Simulation summary

## W2MoSi6 (space group C222, orthorhombic)
DFT-PBE results
cell parameter a: 4.612 angstrom
b-axis lattice constant: 7.998 angstrom
cell length c: 6.633 angstrom
density: 8.580 g cm⁻³
average nearest-neighbor distance: 2.572 angstrom
distance from tungsten to the closest atom in its first coordination shell: 2.588 angstrom

## Pt2CoVSi4 (space group Pm, monoclinic)
DFT-PBE results
formation enthalpy: -0.51 eV per atom

## FePd6Au (space group P4/mmm)
DFT (LDA) results
magnetization M: 0.58 μB/atom

## GaAs (space group I4mm), at 1.5 GPa
GFN1-xTB (tight binding) results
remark: without LO-TO splitting
highest phonon wavenumber at q = 0 (without LO–TO splitting): 168 cm-1
experiment: GaAs (F-43m) at ambient pressure: highest zone-centre phonon 267.5 cm⁻¹ (zone-centre TO phonon)

## ordered In0.25Ga0.125Al0.625N (space group P3m1, trigonal), ε_biax = +1.6% in the (0001) plane
PET-MAD-S 1.6 (machine-learned potential) results
average volume per atom: 12.0 Å3/atom

## CsCl-type SiRu, under 3 GPa pressure
DFT-PBEsol results
electronic DOS in a window of about ±0.2 eV centered on the Fermi energy: 0.128 states/eV per atom

## PbZn2PSb (space group P4mm, tetragonal), under 4 GPa pressure
DFT-PBE results
electronic DOS in a window of about ±0.2 eV centered on the Fermi energy: 0.407 states/eV per atom

## ordered TaW0.5Mo0.5P2 (space group Pmm2, orthorhombic), under uniaxial strain of +0.5% in the [100] direction
PET-OMAD-S (machine-learned potential) results
energy difference ΔE with respect to the unstrained lattice: 0.218 meV/atom
tension-positive uniaxial stress: 0.947 GPa

## Ge5C3 (space group P-43m, cubic)
GFN1-xTB (tight binding) results
bulk modulus B: 121 GPa

## ordered Mg0.25Hg0.75Te (space group Cm, monoclinic)
DFT-PBEsol results
average volume per atom: 34.4 Å3/atom

## Co2NiCu (space group R3m, rhombohedral)
PET-OMat-S (machine-learned potential) results
average volume per atom: 11.0 Å3/atom

## SnPbSi14 (space group P-42m)
DFT-PBEsol results
formation enthalpy: 0.12 eV per atom

## ordered CuS0.5Se0.5 (space group P-6m2, hexagonal), under 6 GPa pressure
DFT-PBE results
average volume per atom: 17.8 Å3/atom

## FeCoNi (space group Imm2, orthorhombic), under uniaxial strain of +2% in the [100] direction
DFT-PBEsol results
remark: doubtful
electronic DOS in a window of about ±0.2 eV centered on the Fermi energy: 1.169 states/eV per atom
Fermi-surface average of vF: 2.367 10⁵ m/s
spin polarization ratio near the Fermi energy: -71.03 %
maximum atom-resolved spin moment: 2.514 μ_B
energy difference ΔE with respect to the unstrained lattice: 2.788 meV/atom

## zinc-blende LiCl
rev-vdW-DF2 results
bulk modulus B: 24 GPa
experiment: LiCl (rocksalt, Fm-3m): bulk modulus 29.8 GPa (293 K)

## WTiO4 (space group I-4m2, tetragonal)
PET-MAD-S 1.6 (machine-learned potential) results
average volume per atom: 11.1 Å3/atom